Calculated properties

[HSEsol] ZrV2C2 (R-3m, no. 166): volume = 11.3 Å³ per atom
[HSE06] BaLi2AlS4 (I222, no. 23): volume = 22.3 Å³ per atom
[HSE06] CuAl (Pm): volume = 13.6 Å³ per atom [experiment: CuAl (C2/m): volume 14.03 Å³/atom (diffraction)]
[PBEsol] RbTaSCl4 (C2, no. 5), biaxial ε∥ = +2%, (010) plane: volume = 28.3 Å³ per atom
[r2SCAN] bromellite (BeO), shear strain of +5.4% between the [11-20] and [0001] directions (remark: without LO-TO splitting): highest zone-center phonon frequency = 894 cm⁻¹ [experiment: unstrained BeO (bromellite, P63mc): highest zone-centre phonon 1097 cm⁻¹ (Raman)]
[rVV10] Al2Si (P-3m1, no. 164): lowest optical phonon at the zone centre (negative if imaginary) = 175.4 cm⁻¹
[PBEsol] BaZrO3 (R-3, no. 148): volume = 16.0 Å³ per atom [experiment: BaZrO3 (Pm-3m): volume 14.73 Å³/atom (diffraction)]
[rVV10] 2H-MoTe2 (P6_3/mmc, no. 194), [0001] axis strained uniaxially by +1%: lowest optical phonon at the zone centre (negative if imaginary) = 21.26 cm⁻¹, mean lattice thermal conductivity at 300 K = 14.40 W/(m K), lattice thermal conductivity across the c axis at 300 K = 20.61 W/(m K), lattice thermal conductivity along the c axis at 300 K = 1.984 W/(m K), mean lattice thermal conductivity at 300 K with a single isotope of each element = 15.25 W/(m K) [experiment: unstrained MoTe2 (P63/mmc): thermal conductivity 2.5 W/(m K) (single crystal, along c, 300 K, TDTR), thermal conductivity 19 W/(m K) (single crystal, in the basal plane, 300 K, beam-offset TDTR)]
[PET-OMAD-S+D3(BJ) (machine-learned potential)] In2GaAlSb4 (R3m, no. 160): bulk modulus = 50 GPa
[PBEsol] RbK2OCl (P4/mbm): elastic Debye temperature = 233.7 K
[optB88-vdW] Pb3MgS3Se (R3m): formation energy = -0.88 eV per atom
[rVV10] TiSTe (P6_3mc, no. 186) (remark: without LO-TO splitting): highest zone-center phonon frequency = 332 cm⁻¹